Computed values

Formula & Space group & Case & Functional & Remark & Result & observed \\
\hline
orthorhombic barium germanate & - & - & DFT (PBEsol) & - & mean clamped-ion dielectric constant 3.348; polarization-averaged long-wavelength refractive index 1.830 & BaGeO3 (hexagonal): refractive index = 1.726 (at 589 nm, greatest principal value) \\
Si2CN4 & Aea2 & -1.2% uniaxial strain along [100] & GFN1-xTB (tight binding) & - & cell volume per atom 14.2 Å³ per atom & - \\
FrYSe₂ & R3̄m & - & r²SCAN+D3(BJ)-ATM & - & orientationally averaged effective hole mass (harmonic average) 0.494 m₀ & - \\
Rh₂Cu₃ & R3̄m & - & DFT (r2SCAN) & without LO-TO splitting & highest-frequency Γ mode without LO–TO splitting 254 cm⁻¹ & - \\
InGa₄PBi₄ & R3m & - & optPBE-vdW & - & formation energy per atom 0.02 eV per atom & - \\
Mg3BN3 & P63/mmc & +0.5% biaxial strain in the (11-20) plane & PET-OMat-S (machine-learned potential) & - & cell volume per atom 12.7 Å³ per atom & unstrained Mg3BN3 (P63/mmc): volume = 12.46 Å³/atom (diffraction) \\
Mg₃PtPd₂ & P4/mmm & - & hybrid DFT (HSE06) & - & density of states within about 0.4 eV of the Fermi energy 0.216 states/eV per atom & - \\
Ta₄Mo₃ & R3̄m & - & MACE-MPA-0 (machine-learned potential) & - & formation energy per atom -0.17 eV per atom & - \\